Calculations on AgCu in P4/mmm (-1.5% uniaxial strain along [001]) with LDA yield a DOS near EF (about ±0.2 eV) of 0.283 states/eV per atom and a mean Fermi velocity ⟨vF⟩ of 10.19 10⁵ m/s. With GGA-PBE, we obtain for HgKO2Rb in I4mm (+1.2% uniaxial strain along [001]) a ⟨ε⊥⟩ of -0.475 %. With GLLB-SC, we obtain for Sn4S2SeTe in Pm (+1% biaxial strain in the (100) plane) a computed VBM–CBM gap of 0.88 eV. Calculations on orthorhombic perovskite KNbO3 with PBE0 yield a computed VBM–CBM gap of 4.04 eV. With GGA-PBE, we obtain for Cu2Zn in I4/mmm (on the lattice of Ag2Zn) an average distance from the Cu site to its 12 nearest neighbors of 2.855 Å. In the lab, Al2Ti (Cmmm) shows a = 3.959, b = 12.094 Å (diffraction, on the paper's own axes). In the lab, unstrained Al2Ti (I41/amd) shows a density of 3.512 g/cm³ (X-ray density). Calculations on h-Al2Ti (-1% uniaxial strain along [010]) with GGA-PBE yield a unit cell dimension a of 3.942 Å, a lattice constant b of 12.03 Å, a lattice parameter c of 4.017 Å, a mass per unit volume of 3.550 g/cm³, a nearest-neighbor distance averaged over all atoms of 2.724 Å and a min. Ti–1NN distance of 2.724 Å. With EAM (force field), we obtain for Fe4Co3Ni in I4/mmm (-1.2% biaxial strain in the (100) plane) a total energy per atom referenced to zero strain of 3.578 meV/atom and a mean in-plane stress (negative in compression) of -4.308 GPa. With PBE+U, we obtain for F6NiRbZn in Imma a maximum spin magnetic moment on a single atom of 2.300 Bohr magnetons. With GGA-PBE, we obtain for HfO8Si2Sn in P2 (+2% biaxial strain in the (010) plane, other dimensions held) a computed minimum vertical band gap of 2.998 eV. With PET-OMAD-S (machine-learned potential), we obtain for ordered InSb0.5As0.5 in P-4m2 a lowest optical-branch frequency at the BZ center (negative for an imaginary mode) of 43.48 cm⁻¹. Calculations on GeO4Zr in Pmn21 (-1.5% biaxial strain in the (100) plane) with LDA yield a reciprocal of the direction-averaged inverse hole effective mass of 1.721 m₀. Calculations on ordered AlAs0.5Sb0.5 in Pmn21 (-4.5% uniaxial strain along [010], other dimensions held) with GGA-PBE (remark: doubtful) yield a reciprocal of the direction-averaged inverse hole effective mass of 0.316 m₀.